Computed values

## SrCu₃O₄ (strontium copper oxide) (Cmmm), neutral interstitial Cu, 32-atom simulation cell, with respect to the elemental phases
GGA-PBEsol results
remark: doubtful
defect formation energy: 1.01 eV

## Sb6Se2Te7 (Cm), neutral Sb vacancy (site 3 of 6), 45-atom cell, from the pure elements
rVV10 results
defect formation energy: 1.42 eV

## AlNbO4 (C2/c), (010) surface, 5.0 Å film
PBEsol+DMFT results
maximum dynamically screened moment of a d shell in the paramagnetic state: 0.000 μ_B
largest equal-time local magnetic moment of any d shell: 1.377 μ_B

## LaScAl2 (P4/mmm), (110) surface, 7.5 Å film
LDA results
DOS within ~0.2 eV of EF: 1.148 states/eV per atom

## KAgF6 (R-3m), Hg substituting for Ag, 1 in 4
revTPSS results
net magnetic moment of the simulation cell (spin only): 1.003 μ_B
largest atomic spin magnetic moment: 0.239 μ_B

## Hf₃ZrC₄ (hafnium zirconium carbide) (P4/mmm), neutral C monovacancy (next to 5 Hf and 1 Zr), 32-site supercell
r2SCAN+SOC results
DOS within ~0.4 eV of EF: 0.175 states/eV per atom

## Hf₂ZnC (hafnium zinc carbide) (R3̄m), (112̄0) face, t_film = 9.7 Å
r²SCAN results
mean nearest-neighbor separation: 2.351 angstrom
slab thickness d between the centres of the outermost atoms: 8.114 angstrom
minimum nearest-neighbour distance: 2.109 angstrom

## lanthanum scandate (P6̄m2), neutral Sc-on-La antisite defect, 45-atom simulation cell, with respect to the elemental phases
HSE06 results
remark: doubtful: it includes the strain energy of another functional's geometry
defect formation energy: -0.32 eV

## Hf-Mo-Fe compound HfMoFe₄ (F4̄3m), substitutional Zr on the Hf site, on 1 of 4 sublattice sites
HSE06 results
remark: doubtful: it includes the strain energy of another functional's geometry
ΔE_sub: 0.12 eV

## L12 Fe₃Ge
rMS-RPBEl results
DOS within ~0.4 eV of EF: 0.640 states/eV per atom
near-EF spin polarization: -27.18 %
largest atomic spin magnetic moment: 2.248 μ_B
measured: ordered moment = 2.2 μB (for Fe, magnetization and Mossbauer spectroscopy)

## Cs₂Te₃ (cesium telluride) (Immm), (100) face, t_film = 6.6 Å
r²SCAN results
workfunction: 3.77 eV

## Mg₂Ge₃O₈ (P6₃mc), substitutional Cu on the Mg site (4-fold site), on 1 of 4 sublattice sites
r²SCAN results
unit cell dimension a: 5.736 angstrom
cell length c: 9.376 angstrom
average distance from the dopant site to its 4 nearest neighbors: 1.961 angstrom
per-atom volume change ΔV/V0: 0.158 %

## Pt-Co-Cu compound Pt₂Co₅Cu (Cmmm)
HSE06 results
remark: doubtful: it relaxed to a cell whose proportions differ from the given one's by over 8%
DOS within ~0.4 eV of EF: 0.248 states/eV per atom
near-EF spin polarization: -16.05 %
largest atomic spin magnetic moment: 2.369 μ_B

## Mg₃ZnO₄ (magnesium zinc oxide) (C2/m), substitutional Li on the Mg site (site 3 of 3), on 1 of 12 sublattice sites
r²SCAN results
unit cell dimension a: 17.84 angstrom
b: 3.485 angstrom
cell length c: 6.007 angstrom
average distance from the dopant site to its 5 nearest neighbors: 2.094 angstrom
per-atom volume change ΔV/V0: -0.691 %

## Ca-La-Pd-Ga compound CaLaPd₄Ga₂ (P6̄m2), (112̄0) face, t_film = 10.9 Å
r2SCAN+SOC results
calculated band gap: 0.00 eV

## Hf-Ir-Sn compound HfIrSn (F4̄3m), (110) face, t_film = 8.9 Å
r²SCAN results
DOS within ~0.2 eV of EF: 0.878 states/eV per atom

## Ba-Mg-Au compound Ba₂MgAu, film with its surfaces parallel to the (110) planes, thickness: approx. 8 Å, indexing: ordered cell, substitution: Ag for outermost Au
LDA results
DOS within ~0.2 eV of EF: 1.124 states/eV per atom

## RbBaHgBi (F-43m), neutral Hg-on-Ba antisite, 32-atom cell
HSE06 results
remark: doubtful
calculated maximum gap around the Fermi energy: 0.558 eV

## Ba₂V₃O₉ (barium vanadium oxide) (P2₁), substitutional Rh on the vanadium site (site 2 of 3), on 1 of 6 sublattice sites
r2SCAN-L results
net magnetic moment of the simulation cell (spin only): 2 μ_B
largest atomic spin magnetic moment: 0.882 μ_B

## Mn-Au-Cu compound MnAu₈Cu₂, film with its surfaces parallel to the (110) planes, thickness: approx. 8 Å, indexing: ordered cell, substitution: Ag for outermost Au
HSE06 results
remark: doubtful
near-EF spin polarization: 3.66 %

## PtTe2 (P-3m1), Co substituting for Pt, 1 in 9
AM05 results
DOS within ~0.4 eV of EF: 0.371 states/eV per atom

## HfGeO4 (P4/nbm)
HSE06 results
calculated band gap: 5.86 eV

## InGaAl₂B₂Sb₆ (C2)
r²SCAN results
remark: doubtful: the gap is so narrow that the bands may be crossed or inverted
calculated band gap: 0.03 eV

## Fe3Pt2Ni (P4/mmm), (101) surface, 10.3 Å film
PET-OMat-S (machine-learned potential) results
surface energy per unit area: 2.29 J/m2

## Al4CO4 (Cmc21), S substituting for O (site 2 of 3), 12.5% S
HSE12 results
calculated maximum gap around the Fermi energy: 3.341 eV
calculated energy gap between occupied and unoccupied states: 3.341 eV

## Pt-Au compound Pt₅Au (P4/mmm), substitutional Ga on the Pt site (site 3 of 3), on 1 of 20 sublattice sites
LDA results
remark: doubtful: it includes the strain energy of another functional's geometry
ΔE_sub: -1.75 eV

## Sc₃In₂AlN₆ (scandium indium aluminum nitride) (P2/m), substitutional C on the N site (next to 4 In and 2 Sc), 8.33% C doping
r²SCAN results
net magnetic moment of the simulation cell (spin only): 1 μ_B
largest atomic spin magnetic moment: 0.447 μ_B

## Mg-Sc-Ir compound MgSc₂Ir (P4/mmm), (110) face, t_film = 13.2 Å
r²SCAN results
mean nearest-neighbor separation: 2.786 angstrom
slab thickness d between the centres of the outermost atoms: 11.55 angstrom
minimum nearest-neighbour distance: 2.603 angstrom

## Sr-Pd-Ni-Zn compound SrPdNiZn (R3m)
GGA-PBEsol results
elastic Debye temperature θD: 260.9 K

## Zr-Pt-In-Ga compound Zr₈Pt₂InGa₅ (I4/mmm)
r²SCAN results
formation enthalpy: -0.67 eV atom⁻¹

## Mg-Hf-Zr compound MgHfZr₆ (P4/mmm), neutral Mg-on-Zr antisite defect (next to 4 Hf and 8 Zr), 32-atom simulation cell, with respect to the elemental phases
HSE06 results
remark: doubtful: it includes the strain energy of another functional's geometry
defect formation energy: 0.29 eV

## Ti-Mo-Al compound TiMoAl₂ (Imm2), (010) face, t_film = 12.6 Å
PET-OMat-S (machine-learned potential) results
surface energy per unit area: 1.84 J/m2